Calculated properties

| Crystal | Space group | System | Functional | Remark | Result | experiment |
|---|---|---|---|---|---|---|
| TiCa2O4 | Fddd | - | r2SCAN | - | a-axis lattice constant 6.375 angstrom; unit-cell edge length b 10.24 angstrom; unit-cell parameter c 12.30 angstrom | - |
| AcFBrI | - | S at the F position in a sheet, substituted fraction x = 1/9 | PBEsol | doubtful | electron affinity χ 5.70 eV | - |
| PbAu2Y2 | P42/mnm | - | r2SCAN | - | atomic volume 23.9 Å3/atom | - |
| SrMnTeO6 | P312 | (11-20) surface, 10.2 Å film | HSE12 | - | ionization energy 7.92 eV | - |
| gahnite (zinc aluminate) | - | Mo at the Al position, substituted fraction x = 1/8 | r2SCANh | - | calculated maximum bandgap in the neighbourhood of the Fermi energy 2.780 eV; calculated gap between the highest occupied and lowest unoccupied levels 2.780 eV; M_tot per cell 3 Bohr magnetons; largest local magnetic moment (spin contribution) 1.926 Bohr magnetons | - |
| HfTi2Ru4Al | Pmmm | - | PBEsol | - | formation enthalpy -0.73 eV atom⁻¹ | - |
| AuPt3As8 | R-3 | - | r2SCAN | - | average DOS within approximately ±0.4 eV of the Fermi level 0.291 states/eV per atom | - |
| ordered In0.5Al0.5P | Aem2 | Cd at the In position (site 1 of 2), substituted fraction x = 1/8 | r2SCAN | doubtful | ΔE_sub 1.25 eV | - |
| hexagonal digallium trisulfide | - | Bi at the S position (site 3 of 3), substituted fraction x = 1/18 | r2SCAN | - | calculated maximum bandgap in the neighbourhood of the Fermi energy 0.721 eV; calculated gap between the highest occupied and lowest unoccupied levels 0.721 eV | undoped Ga2S3 (monoclinic, Cc): band gap 3.05 eV (single crystal, 300 K, thermoreflectance) |
| PdPt5 | P4/mmm | - | r2SCAN | - | formation enthalpy -0.01 eV atom⁻¹ | - |
| Zn4Ca3 (010) surface | Immm | t_film = 11.1 Å | r2SCAN | - | average DOS within approximately ±0.2 eV of the Fermi level 0.658 states/eV per atom | - |
| K5NaP2 | P3m1 | - | LDA | doubtful: it includes the strain energy of another functional's geometry | mixing enthalpy with respect to P63/mmc Na3P and P63/mmc K3P 23.60 meV per atom | - |
| Pb2SrTe3 (11-20) surface | P-3m1 | t_film = 11.5 Å | r2SCAN | - | ionization energy 4.53 eV | - |
| CuSr2P2O8 (001) surface | C2/m | t_film = 18.8 Å | PBEsol | not the ground state | surface energy per unit area 0.38 J m⁻² | - |
| UCaLiF8 | I-4 | W at the U position, substituted fraction x = 1/4 | r2SCAN | - | M_tot per cell 4 Bohr magnetons; largest local magnetic moment (spin contribution) 1.053 Bohr magnetons | - |
| NiCo3Ti2 | R-3m | Ta at the Ti position, substituted fraction x = 1/8 | HSE06 | - | near-EF spin polarization -16.42 %; M_tot per cell 10.22 Bohr magnetons; largest local magnetic moment (spin contribution) 1.990 Bohr magnetons | - |